Computed values

compound, space group, functional, Reuss-averaged bulk modulus at 300 K (PBEsol) [GPa], experimental value
PaTaTc2, Fm-3m, "PBEsol, Reuss's bound at 300 K", 207, -
TbRu2P2, I4/mmm, "PBEsol, Reuss's bound at 300 K", 171.8, -
BaAu4Sn12, Im-3, "PBEsol, Reuss's bound at 300 K", 65, -
Ca2OsH6, Fm-3m, "PBEsol, Reuss's bound at 300 K", 56, -
antiperovskite Ni3CdN, -, "PBEsol, Reuss's bound at 300 K", 200, -
BaRhP, P213, "PBEsol, Reuss's bound at 300 K", 88.2, -
YB2C2, Pbcn, "PBEsol, Reuss's bound at 300 K", 164.7, YB2C2 (P4/mbm): bulk modulus = 116 GPa (polycrystal)
MgPd6PbB, F-43m, "PBEsol, Reuss's bound at 300 K", 149.2, -
monoclinic AlNbO4, C2/m, "PBEsol, Reuss's bound at 300 K", 180, -
CaSeO2, P1, "PBEsol, Reuss's bound at 300 K", 29, -
TaTc, Pm-3m, "PBEsol, Reuss's bound at 300 K", 273, -
Zr3Mo2Al3B, P63/mcm, "PBEsol, Reuss's bound at 300 K", 149, -
Sr2TiTaO6, I4/m, "PBEsol, Reuss's bound at 300 K", 170, -
Ga2Al3SiSb4, C2, "PBEsol, Reuss's bound at 300 K", 53.7, -
ZrSi, Fm-3m, "PBEsol, Reuss's bound at 300 K", 118, -
Li4Ni3Zn3, R3m, "PBEsol, Reuss's bound at 300 K", 74, -
BaTaNbO6, P63, "PBEsol, Reuss's bound at 300 K", 79.7, -
TaB (tantalum monoboride), Pnma, "PBEsol, Reuss's bound at 300 K", 294, TaB (Cmcm): bulk modulus = 302 GPa (compression measurement)
zinc-blende cadmium selenide, -, "PBEsol, Reuss's bound at 300 K", 51.2, "CdSe (wurtzite, P63mc): bulk modulus = 53 GPa"
MoZn7, Fm-3m, "PBEsol, Reuss's bound at 300 K", 112.2, -
ThOsPO, P4/nmm, "PBEsol, Reuss's bound at 300 K", 177, -
YRhP, P63/mmc, "PBEsol, Reuss's bound at 300 K", 122.8, -
RbHgAs, P63/mmc, "PBEsol, Reuss's bound at 300 K", 23, -
SmCu2Ge2, I4/mmm, "PBEsol, Reuss's bound at 300 K", 106.7, -